Q: What does CHGNet 0.3.0+D3(BJ) (machine-learned potential) give for the (001) surface of CdSe2O5 (space group C2/c) (5.2 Å film)?
A: The specific surface energy is 0.30 J/m^2.

Q: What does PBEsol give for a (110)-oriented tantalum(V) oxide surface (space group Cmmm, No. 65) (7.3 Å film)?
A: The mean nearest-neighbour (NN) spacing is 1.888 angstrom, the film thickness measured between the outermost atomic centers is 5.914 angstrom and the smallest interatomic separation is 1.834 angstrom.

Task: estimate the PBE result for tetragonal hafnium dioxide.
Answer: volume per atom 11.3 Å3/atom
When HfO2 (P21/c) is measured, the volume is 11.53 Å³/atom (diffraction).

Q: What does HSE06 give for In2Al2PAs3 (space group Amm2, No. 38)?
A: The calculated energy band gap is 1.65 eV.

Q: What does PBEsol give for AlInP2 (space group P3m1, No. 156)?
A: The ε(0) is 11.8.

Task: estimate the PBE result for a (11-20)-cut slab of magnesium silicon arsenide (about 10 Å thick (on the ordered crystal's own axes), with P for the outermost As).
Answer: calculated energy band gap 0.47 eV

Task: estimate the SCAN result for Ti4HfS5Se5 (space group P3m1, No. 156) (remark: doubtful).
Answer: density of states N(E) averaged over approximately EF ± 0.4 eV 0.176 states/eV per atom

Q: What does HSE06 give for Zn6SeS2Te3 (space group P31m, No. 157)?
A: The calculated largest energy gap near the Fermi level is 1.426 eV and the calculated gap between the highest occupied and lowest unoccupied levels is 1.426 eV.

Q: What does PW91 give for a neutral missing silicon atom (site 1 of 4) in TiZrSi4 (space group Amm2, No. 38) (30-atom cell, from the pure elements) (remark: doubtful: it includes the strain energy of another functional's geometry)?
A: The formation enthalpy is 0.99 eV.

Task: estimate the r²SCAN result for a (100)-oriented NiRuSi2 surface (space group Pmn21, No. 31) (7.5 Å film).
Answer: mean nearest-neighbour (NN) spacing 2.299 angstrom, film thickness measured between the outermost atomic centers 5.925 angstrom and smallest interatomic separation 2.236 angstrom

Task: estimate the PBE+D3(BJ) result for a two-dimensional crystal of SnZr2HfS8 (space group Cm, No. 8) (1 layer).
Answer: electron effective mass m* 0.36 mₑ

Q: What does PET-OMat-S (machine-learned potential) give for the (110) surface of BPC2 (space group P2221) (5.7 Å film)?
A: The specific surface energy is 1.63 J/m^2.